When rock-salt NbC [Fm-3m] (-2.4% biaxial strain in the (001) plane) is calculated with DFT-LDA (remark: without LO-TO splitting), the highest zone-center phonon frequency is 632 cm-1. In experiments on unstrained NbC (Fm-3m), the zone-centre TO phonon is 17 THz, or 567 cm⁻¹ (zone-centre optical mode, TO and LO not distinguished).

We ran CHGNet 0.3.0 (machine-learned potential) on rhombohedral RuCo₃Si₄ [R3] ((0001)-plane biaxial strain: -0.75%) and found that its volume is 11 Å³/atom.

We ran AM05 on CsCl-type MgAu and found that its density of states within about 0.2 eV of the Fermi level is 0.269 states/eV per atom and its mean Fermi velocity is 13.33 10⁵ m/s.

When trigonal ordered ScIn₀.₅Ga₀.₅O₃ [P3̄m1] ((0001)-plane biaxial strain: -1%) is calculated with DFT (PBE), the calculated smallest direct gap is 2.381 eV.

When trigonal MgGeN₂ (magnesium germanium nitride) [P3m1] ((0001)-plane biaxial strain: +1%) is calculated with HSE03, the calculated band gap is 0.9 eV. In the lab, MgGeN2 (Pna21) shows a band gap of 4.28 eV (film, optical transmittance).

When TiSiO4 [F-43m] is calculated with DFT (PBEsol), the calculated smallest direct gap is 4.247 eV.

When trigonal AgCrS₂ (silver chromium disulfide) [P3̄m1] (constrained to the NaCrS₂ lattice) is calculated with CHGNet 0.3.0 (machine-learned potential), the elastic constant C11 is 77.14 GPa, the elastic constant C12 is 46.04 GPa, the elastic constant C13 is 39.67 GPa, the elastic constant C33 is 55.49 GPa and the elastic constant C44 is -25.06 GPa.

We ran r2SCAN meta-GGA on orthorhombic NiAuSn₈ [C222] (+4.5% [001] uniaxial strain, lateral dimensions fixed) and found that its density of states within about 0.2 eV of the Fermi level is 0.412 states/eV per atom.

We ran B3PW91 on ε-InSe [P-6m2] (-2% biaxial strain in the (0001) plane) and found that its calculated band gap is 1.8 eV. In experiments on unstrained InSe (P-6m2), the band gap is 1.31 eV (4 K, near-band-edge photoluminescence peak).

We ran r2SCAN+rVV10 on HfCrN2 [P-6m2] (remark: doubtful: it includes the strain energy of another functional's geometry) and found that its formation energy is -0.9 eV/atom.

When nitratine (NaNO3) [R-3c] (-1% biaxial strain in the (0001) plane) is calculated with PBE+D3, the energy relative to the unstrained cell is 0.493 meV/atom and the mean in-plane stress, positive in tension is -0.635 GPa.

We ran DFT (PBEsol) on monoclinic ZnSiO₃ (zinc metasilicate) [Cm] and found that its mean electron effective mass is 0.31 m_e.

When GeSiN2 [R3m] (-1% biaxial strain in the (0001) plane) is calculated with DFT-LDA, the energy relative to the unstrained cell is 3.692 meV/atom and the mean in-plane stress, positive in tension is -4.699 GPa.

We ran GFN1-xTB (tight binding) on CoNi4Si10 [I4/m] (-1% biaxial strain in the (001) plane) and found that its volume is 15 Å³/atom.

When rhombohedral Cu₃TeS₃Cl [R3m] ((101̄0)-plane biaxial strain: -1.6%) is calculated with DFT (PBE), the mean electron effective mass is 0.37 m_e.

When rhombohedral ordered K₀.₅Li₀.₅Ta₀.₅Nb₀.₅O₃ [R3] is calculated with DFT (PBEsol), the lattice constant a is 5.559 Å, the lattice constant c is 13.94 Å, the density is 5.555 g/cm³ and the mean distance to the nearest neighbour is 1.997 Å.

We ran r2SCAN+rVV10 on tetragonal LiMg₆InO₈ [P4/mmm] and found that its calculated smallest direct gap is 3.259 eV.

We ran r2SCAN meta-GGA on tetragonal Ba₂IrO₄ [I4/mmm] and found that its lowest optical phonon at the zone centre (negative if imaginary) is 95.65 cm⁻¹.

When BiSb3Se2Te4 [R3m] (-3% biaxial strain in the (0001) plane) is calculated with DFT-LDA, the volume is 29 Å³/atom.

When rhombohedral HfNb₄C₂N₃ [R3m] ((0001)-plane biaxial strain: -1.6%) is calculated with r2SCAN+rVV10, the density of states within about 0.2 eV of the Fermi level is 0.297 states/eV per atom.

We ran SevenNet-0 (machine-learned potential) on FeNiTe2 [P-3m1] and found that its volume is 18 Å³/atom.

When tetragonal MgEr₂Ni₂ [P4/mbm] is calculated with DFT (PBE), the lattice constant a is 7.276 Å and the lattice constant c is 3.701 Å.

When orthorhombic CuBiSe₂ [Pmmn] ((010)-plane biaxial strain: +1.6%) is calculated with PBE+D3, the density of states within about 0.2 eV of the Fermi level is 0.254 states/eV per atom.

When rhombohedral ordered CoZr₀.₅Ti₀.₅O₃ [R3] is calculated with SevenNet-l3i5 (machine-learned potential) (remark: without LO-TO splitting), the highest zone-center phonon frequency is 646 cm-1.

We ran r2SCAN meta-GGA on tetragonal AgSbO₂ [P4mm] and found that its calculated band gap is 0.8 eV.

When cubic MnSn [P2₁3] (constrained to the MnGe lattice) is calculated with DFT-LDA, the calculated band gap is 0.0 eV.

We ran DFT (PBE) on cubic CoCuNiSn [F4̄3m] and found that its density of states within about 0.2 eV of the Fermi level is 0.871 states/eV per atom, its mean Fermi velocity is 3.476 10⁵ m/s, its spin polarisation near the Fermi level is -27.90 % and its largest spin moment on one atom is 0.506 μB.

When monoclinic GeSi₂N₄ [Pm] is calculated with DFT (PBEsol), the hole mass (harmonic mean over directions) is 1.110 m_e.

When tetragonal Pb₃SnTi₂O₉ [P4/mmm] is calculated with DFT (PBE) (remark: doubtful), the hole mass (harmonic mean over directions) is 0.501 m_e.

We ran SevenNet-l3i5 (machine-learned potential) on tetragonal ReMoO₆ [P4mm] (constrained to the WMoO₆ lattice) and found that its shear modulus (Hill average) is 60.56 GPa, its Young's modulus (Hill average) is 147.2 GPa, its elastic constant C11 is 272.4 GPa, its elastic constant C12 is 168.8 GPa, its elastic constant C13 is 46.26 GPa and its elastic constant C33 is 48.25 GPa.

When InGaAs2 [P3m1] is calculated with DFT (PBE), the formation energy is -0.3 eV/atom.

When trigonal BaSrPbSnO₆ [P3m1] is calculated with r2SCAN meta-GGA (remark: doubtful: it includes the strain energy of another functional's geometry), the formation energy is -1.9 eV/atom.